Computed values

r2SCAN+rVV10 run on rhombohedral Bi2Te3 (R-3m) finished: thermal expansion coefficient along the a axis at 300 K = 12.5 ppm/K, thermal expansion coefficient along the b axis at 300 K = 12.5 ppm/K, linear thermal expansion coefficient along the c axis at 300 K = 14.9 ppm/K; vs expt.: linear thermal expansion coefficient 14 10⁻⁶/K (in the basal plane, 295 K), linear thermal expansion coefficient 21 10⁻⁶/K (along c, 295 K)
DFT-r2SCAN run on rhombohedral CuGeAsSe (R3m, #160) finished: thermal expansion coefficient along the a axis at 300 K = 8.7 ppm/K, thermal expansion coefficient along the b axis at 300 K = 8.7 ppm/K, linear thermal expansion coefficient along the c axis at 300 K = 9.9 ppm/K
DFT-r2SCAN run on tetragonal Ba4Hf3O10 (I4/mmm, #139) finished: thermal expansion coefficient along the a axis at 300 K = 6.2 ppm/K, thermal expansion coefficient along the b axis at 300 K = 6.2 ppm/K, linear thermal expansion coefficient along the c axis at 300 K = 9.5 ppm/K
r2SCAN+U run on orthorhombic perovskite CaVO3 finished: thermal expansion coefficient along the a axis at 300 K = 11.2 ppm/K, thermal expansion coefficient along the b axis at 300 K = -1.2 ppm/K, linear thermal expansion coefficient along the c axis at 300 K = 13.8 ppm/K
r2SCAN+U run on tetragonal ZnV2O4 (I41/a, #88) finished: thermal expansion coefficient along the a axis at 300 K = 3.8 ppm/K, thermal expansion coefficient along the b axis at 300 K = 3.8 ppm/K, linear thermal expansion coefficient along the c axis at 300 K = 8.9 ppm/K
DFT-r2SCAN run on rhombohedral ZrTi2Ni9 (R-3m, #166) finished: thermal expansion coefficient along the a axis at 300 K = 9.3 ppm/K, thermal expansion coefficient along the b axis at 300 K = 9.3 ppm/K, linear thermal expansion coefficient along the c axis at 300 K = 11.3 ppm/K
DFT-r2SCAN run on monoclinic Gd2MoO6 (C2/c, #15) finished: thermal expansion coefficient along the a axis at 300 K = 11.5 ppm/K, thermal expansion coefficient along the b axis at 300 K = 10.6 ppm/K, linear thermal expansion coefficient along the c axis at 300 K = 10.0 ppm/K
DFT-r2SCAN run on tetragonal Pd4Se (P-421c, #114) finished: thermal expansion coefficient along the a axis at 300 K = 13.6 ppm/K, thermal expansion coefficient along the b axis at 300 K = 13.6 ppm/K, linear thermal expansion coefficient along the c axis at 300 K = 16.5 ppm/K